Simulation summary

Formula  Symmetry  Case  expt.  Method  Mean atomic volume [A^3/atom]
hexagonal GeSb2Te4  R-3m  -  -  rev-vdW-DF2  30.0
AlGaN$_{2}$  Pmc2$_{1}$  -2% uniaxial strain along [010]  -  r²SCAN  10.8
NbSc$_{2}$SrO$_{6}$  R32  at 4.5 GPa  -  r²SCAN+SOC  12.3
fcc lanthanum trihydride  -  -  -  SCAN  10.8
MoW$_{6}$  Fmmm  -1% biaxial strain in the (010) plane  -  PET-OMat-S (machine-learned potential)  15.9
PdCo$_{2}$Fe$_{2}$  I4mm  +2.25% biaxial strain in the (100) plane  -  PET-OMat-S (machine-learned potential)  12.5
sodium peroxide  P4$_{2}$/mmc  -  NaO (P-62m): volume = 12.40 Å³/atom (diffraction)  LDA  15.3
NiCoIr$_{10}$Mg$_{4}$B$_{4}$  P4/m  -  -  GGA-PBEsol  12.5
HfSiO4  F-43m  -  HfSiO4 (I41/amd): volume = 10.73 Å³/atom (diffraction)  MACE-MPA-0 (machine-learned potential)  23.4
copper aluminum oxide  I$\bar{4}$2d  -  CuAlO2 (R-3m): volume = 10.04 Å³/atom (diffraction)  vdW-DF-cx  11.0
hexagonal zinc sulfide  -  -  volume = 19.81 Å³/atom (diffraction)  GGA-PBEsol  19.3
NbTa$_{2}$VC$_{4}$  Pmm2  -1.5% uniaxial strain along [100]  -  r²SCAN  10.6
Ni2GeSi  Pmn21  +1.5% biaxial strain in the (001) plane  -  GGA-PBE  13.1
Sn$_{3}$HfO$_{8}$  Pmmm  +1.5% biaxial strain in the (010) plane  -  GGA-PBEsol  12.6
SnWS$_{4}$  P$\bar{6}$m2  -  -  SevenNet-l3i5+D3(BJ) (machine-learned potential)  19.4
GaInTe$_{2}$  I222  -  -  r²SCAN  31.0
TaGaSr$_{2}$N$_{4}$  P4mm  -  -  GGA-PBEsol  14.9
NaYF2I2  R3m  -  -  optB88-vdW  26.4
ZnPbCs$_{2}$Br$_{6}$  P4/mmm  -  -  GGA-PBEsol  35.1
Zn$_{2}$CdS$_{3}$  P3m1  -1.2% biaxial strain in the (0001) plane  -  GGA-PBE  21.7
ZnMg$_{2}$STe$_{2}$  P3m1  -  -  PET-OMat-S (machine-learned potential)  29.3
Al$_{5}$WTi$_{2}$  Pmm2  +2% biaxial strain in the (001) plane  -  PET-OMat-S (machine-learned potential)  16.0
AgNaO  I4/mmm  -  volume = 17.43 Å³/atom (diffraction)  GGA-PBE  17.9
Sn$_{3}$Cu  C2/m  -  -  GGA-PBEsol  22.6